Calculated properties

GGA-PBE predicts that C15 LaNi2 in Fd-3m has an atomic volume of 16.7 Å3/atom. As measured, it has a volume of 16.56 Å³/atom (diffraction).